Simulation summary

cubic Rb2KScF6 was studied in GGA-PBEsol, where its lattice constant a equals 9.001 Å, its density equals 3.361 g/cm³ and its mean distance to the nearest neighbour equals 2.292 Å. When it is measured, a = 9.019 Å (300 K, diffraction).
Within r²SCAN, LaTiNO2 (space group Pmma) is found to have a lattice constant a of 5.621 Å, a lattice constant b of 3.854 Å, a lattice constant c of 5.682 Å, a density of 6.279 g/cm³ and a mean distance to the nearest neighbour of 2.083 Å.
magnesium titanate (space group C2/m) was studied in r²SCAN, where its lattice constant a equals 12.75 Å, its lattice constant b equals 3.166 Å, its lattice constant c equals 5.808 Å, its density equals 3.479 g/cm³, its mean distance to the nearest neighbour equals 1.855 Å and its β of the conventional cell equals 102.0 °. Measurements on MgTiO3 (R-3) find a density of 3.91 g/cm³ (single crystal, synthetic crystals, specific gravity).
RuCoSi4 (space group R-3m) was studied in GGA-PBEsol, where its lattice constant a equals 3.739 Å, its lattice constant c equals 20.24 Å, its density equals 5.537 g/cm³, its mean distance to the nearest neighbour equals 2.303 Å, its shortest distance from Co to its first shell of neighbours equals 2.251 Å and its longest distance from Co to its first shell of neighbours equals 2.316 Å.
Within LDA, sodium sulphide (space group Fm-3m) is found to have a lattice constant a of 6.391 Å, a density of 1.986 g/cm³ and a mean distance to the nearest neighbour of 2.767 Å. Experimentally, it has a = 6.537 Å (anti-fluorite, 298 K) and a density of 1.856 g/cm³ (cubic, 287 K).
6H-Ba4Ta2O9 (space group P6_3/m) (biaxial ε∥ = +2.4%, (0001) plane) was studied in GGA-PBEsol, where its lattice constant a equals 6.192 Å, its lattice constant c equals 16.00 Å, its density equals 6.597 g/cm³, its mean distance to the nearest neighbour equals 2.151 Å, its shortest distance from Ba to its first shell of neighbours equals 2.621 Å and its longest distance from Ba to its first shell of neighbours equals 3.493 Å. Measurements on unstrained Ba4Ta2O9 (P63/m) find a = 6.189, c = 16.128 Å (diffraction).
Within GGA-PBEsol, Pb5S2Se2Te (space group I4mm) (I4mm order with 20% unlike pairs) is found to have a lattice constant a of 4.320 Å, a lattice constant c of 30.65 Å, a density of 8.045 g/cm³ and a mean distance to the nearest neighbour of 2.920 Å.
Within GGA-PBE, Be3ZnO4 (space group Amm2) (+2.25% uniaxial strain along [010]) is found to have a lattice constant a of 2.787 Å, a lattice constant b of 6.946 Å, a lattice constant c of 7.237 Å, a density of 3.707 g/cm³, a mean distance to the nearest neighbour of 1.670 Å and a shortest distance from Zn to its first shell of neighbours of 1.903 Å.
CsCdClI2 (space group Pmmm) (biaxial ε∥ = +0.5%, (010) plane) was studied in GGA-PBE, where its lattice constant a equals 4.509 Å, its lattice constant b equals 5.258 Å, its lattice constant c equals 8.300 Å, its density equals 4.511 g/cm³, its mean distance to the nearest neighbour equals 3.086 Å and its shortest distance from Cs to its first shell of neighbours equals 4.033 Å.
Within GGA-PBEsol, Pb2CoZnS4 (space group P4/mmm) is found to have a lattice constant a of 4.432 Å, a lattice constant c of 9.809 Å, a density of 5.747 g/cm³ and a mean distance to the nearest neighbour of 2.363 Å.
Within r²SCAN, InGaAsSb (space group Pmm2) (biaxial ε∥ = +1.5%, (010) plane) is found to have a lattice constant a of 4.364 Å, a lattice constant b of 4.303 Å, a lattice constant c of 6.246 Å, a density of 5.397 g/cm³, a mean distance to the nearest neighbour of 2.612 Å and a shortest distance from In to its first shell of neighbours of 2.665 Å.
Within r2SCAN+D3(BJ), Bi5SbSe2Te7 (space group P3m1) (-0.5% biaxial strain in the (0001) plane) is found to have a lattice constant a of 4.296 Å, a lattice constant c of 30.99 Å, a density of 7.436 g/cm³, a mean distance to the nearest neighbour of 3.039 Å, a shortest distance from Se to its first shell of neighbours of 2.887 Å and a longest distance from Se to its first shell of neighbours of 3.102 Å.
zinc sulphide (space group P6_3mc) (biaxial ε∥ = +2%, (0001) plane) was studied in GGA-PBEsol, where its lattice constant a equals 3.864 Å, its lattice constant c equals 61.14 Å, its density equals 4.093 g/cm³, its mean distance to the nearest neighbour equals 2.327 Å, its shortest distance from S to its first shell of neighbours equals 2.326 Å and its longest distance from S to its first shell of neighbours equals 2.349 Å. Measurements on unstrained ZnS (phase not stated) find a density of 4.09 g/cm³ (300 K).
Within GGA-PBEsol, MnCoTe (space group F-43m) is found to have a lattice constant a of 5.769 Å, a density of 8.353 g/cm³ and a mean distance to the nearest neighbour of 2.498 Å.
NiCu (space group C2/m) (+2.4% uniaxial strain along [010]) was studied in LDA, where its lattice constant a equals 8.107 Å, its lattice constant b equals 2.513 Å, its lattice constant c equals 4.210 Å, its density equals 9.647 g/cm³, its mean distance to the nearest neighbour equals 2.418 Å and its shortest distance from Ni to its first shell of neighbours equals 2.405 Å.
Mo3Re7 (space group P3m1) (pressure: 7.5 GPa) was studied in GGA-PBEsol, where its lattice constant a equals 2.734 Å, its lattice constant c equals 22.49 Å, its density equals 18.15 g/cm³, its mean distance to the nearest neighbour equals 2.703 Å, its shortest distance from Mo to its first shell of neighbours equals 2.734 Å and its longest distance from Mo to its first shell of neighbours equals 2.862 Å.
CoCu (space group P63/mmc) was studied in GGA-PBE, where its lattice constant a equals 2.494 Å, its lattice constant c equals 8.497 Å, its density equals 8.885 g/cm³ and its mean distance to the nearest neighbour equals 2.494 Å.
WMo3Se8 (space group Imm2) was studied in PBE+D3(BJ), where its lattice constant a equals 3.279 Å, its lattice constant b equals 25.48 Å, its lattice constant c equals 5.680 Å, its density equals 7.723 g/cm³ and its mean distance to the nearest neighbour equals 2.529 Å.
Within PBE+D3(BJ), NbPt2S6 (space group C2/m) is found to have a lattice constant a of 12.29 Å, a lattice constant b of 3.510 Å, a lattice constant c of 8.062 Å, a density of 6.621 g/cm³, a mean distance to the nearest neighbour of 2.409 Å and a β of the conventional cell of 103.1 °.
ScZn2Se3F (space group P-6m2) was studied in GGA-PBEsol, where its lattice constant a equals 3.736 Å, its lattice constant c equals 9.935 Å, its density equals 5.968 g/cm³ and its mean distance to the nearest neighbour equals 2.486 Å.
Within GGA-PBEsol, SiSn (space group R3m) (biaxial ε∥ = -1%, (0001) plane) is found to have a lattice constant a of 4.171 Å, a lattice constant c of 42.11 Å, a density of 4.610 g/cm³, a mean distance to the nearest neighbour of 2.514 Å, a shortest distance from Sn to its first shell of neighbours of 2.570 Å and a longest distance from Sn to its first shell of neighbours of 2.803 Å.
Ge2SbGaTe5 (space group P3m1) (biaxial ε∥ = +1.5%, (0001) plane) was studied in rev-vdW-DF2, where its lattice constant a equals 4.255 Å, its lattice constant c equals 16.49 Å, its density equals 6.262 g/cm³, its mean distance to the nearest neighbour equals 2.943 Å, its shortest distance from Sb to its first shell of neighbours equals 3.014 Å and its longest distance from Sb to its first shell of neighbours equals 3.201 Å.
Within PBE+U, CoVP2O8 (space group P2_1/m) is found to have a lattice constant a of 4.895 Å, a lattice constant b of 5.944 Å, a lattice constant c of 9.901 Å and a β of the conventional cell of 90.60 °.
Ni3Ag3Sn2 (space group Pm) (biaxial ε∥ = +1%, (001) plane) was studied in GGA-PBEsol, where its lattice constant a equals 5.434 Å, its lattice constant b equals 4.297 Å, its lattice constant c equals 5.385 Å, its density equals 9.908 g/cm³, its mean distance to the nearest neighbour equals 2.603 Å and its shortest distance from Ag to its first shell of neighbours equals 2.580 Å.
Within r²SCAN, Sr2HfSnO6 (space group Fm-3m) is found to have a lattice constant a of 8.170 Å, a density of 6.924 g/cm³ and a mean distance to the nearest neighbour of 2.210 Å.
Within GGA-PBE, SnSiO4 (space group C2) (+1% uniaxial strain along [100]) is found to have a lattice constant a of 5.373 Å, a lattice constant b of 9.404 Å, a lattice constant c of 9.005 Å, a density of 3.078 g/cm³, a mean distance to the nearest neighbour of 1.708 Å and a shortest distance from Si to its first shell of neighbours of 1.622 Å.
CePO4 (space group P6222) was studied in GGA-PBEsol, where its lattice constant a equals 7.134 Å, its lattice constant c equals 6.377 Å, its density equals 4.167 g/cm³ and its mean distance to the nearest neighbour equals 1.692 Å. Measurements on it find a = 7.06, c = 6.44 Å (hexagonal) and a density of 4.19 g/cm³ (hexagonal).
TaNbC2 (space group P-6) (biaxial ε∥ = -1.6%, (0001) plane) was studied in GGA-PBEsol, where its lattice constant a equals 5.159 Å, its lattice constant c equals 6.075 Å, its density equals 10.60 g/cm³, its mean distance to the nearest neighbour equals 2.148 Å, its shortest distance from Nb to its first shell of neighbours equals 2.144 Å and its longest distance from Nb to its first shell of neighbours equals 2.174 Å.
Within GGA-PBE, Ba2CoMoO6 (space group Fm-3m) (pressure: 4.5 GPa) is found to have a lattice constant a of 8.039 Å, a density of 6.718 g/cm³ and a mean distance to the nearest neighbour of 2.134 Å. Experiment gives Ba2CoMoO6 (Fm-3m) at ambient pressure a = 8.086 Å.
Within GGA-PBE, Ba2Ru2N3F3 (space group Fmm2) (uniaxially strained by -0.8% along [100]) is found to have a lattice constant a of 7.694 Å, a lattice constant b of 14.00 Å, a lattice constant c of 7.257 Å, a density of 4.894 g/cm³, a mean distance to the nearest neighbour of 2.230 Å and a shortest distance from Ru to its first shell of neighbours of 1.741 Å.
Within GGA-PBEsol, W2MoCrN4 (space group P-3m1) (remark: doubtful) is found to have a lattice constant a of 2.819 Å, a lattice constant c of 11.03 Å, a density of 12.51 g/cm³, a mean distance to the nearest neighbour of 2.118 Å, a shortest distance from Cr to its first shell of neighbours of 2.080 Å and a longest distance from Cr to its first shell of neighbours of 2.080 Å.
Within GGA-PBEsol, zirconium disilicide (space group Fddd) (biaxial ε∥ = +1.5%, (001) plane) is found to have a lattice constant a of 5.139 Å, a lattice constant b of 8.717 Å, a lattice constant c of 8.900 Å, a density of 4.911 g/cm³, a mean distance to the nearest neighbour of 2.648 Å and a shortest distance from Zr to its first shell of neighbours of 2.699 Å. Experiment gives unstrained ZrSi2 (orthorhombic, Cmcm) a density of 4.87 g/cm³.